DFT results

compound  space group  system  theory  result  experimental value
Ba2 Cl1 Cu1 O2  R-3m, rhombohedral  +2% biaxial strain parallel to (0001)  DFT (PBEsol)  volume 25 Å³/atom  unstrained Ba2 Cl1 Cu1 O2 (R-3m): volume 24.99 Å³/atom (diffraction)
S2 Si1  C2, monoclinic  -  HSE06@PBE  computed band gap 3.3 eV  -
KO3Cl phase II  -  same cell size and shape as KO3Br  GW (G0W0 from PBE)  computed smallest direct gap 8.575 eV  unstrained KO3Cl (P21/m): band gap 8.0 eV (reflection and photoemission yield spectra)
Al1 Ga2 In2 Sb5  Imm2, orthorhombic  -  PBE+D3(BJ)  bulk modulus 46 GPa  -